{"compound": "zinc sulfate (ZnSO4)", "space_group": "F-43m", "method": "a hybrid's calculation of manganese's light (HSE06 ΔSCF on r2SCAN+U's structure, scaled to measurement)", "emission energy Eem of Mn²⁺ [eV]": 2.58}
{"compound": "Cs2MgCl4", "space_group": "I4/mmm", "method": "a hybrid's calculation of manganese's light (HSE06 ΔSCF on r2SCAN+U's structure, scaled to measurement)", "emission energy Eem of Mn²⁺ [eV]": 2.1}